[DD-RSH-CAM] CdBaOPo in P6_3mc, hexagonal, +2.25% biaxial strain parallel to (10-10), zero out-of-plane strain (remark: doubtful: the k-mesh, or the interpolation on it, may be too coarse): theoretical energy band gap = 1.37 eV
[sX-LDA] Zn3CdS4 in Pmm2, orthorhombic: theoretical energy band gap = 2.55 eV [measured: Cd0.25Zn0.75S (alloy, P63mc): band gap 3.2 eV (film, optical absorption)]
[MS-PBEl] CuMoTiZr in F-43m, cubic: theoretical energy band gap = 0.00 eV
[DD-RSH-CAM] CaSr3O4 in Pm-3m, cubic: theoretical energy band gap = 6.56 eV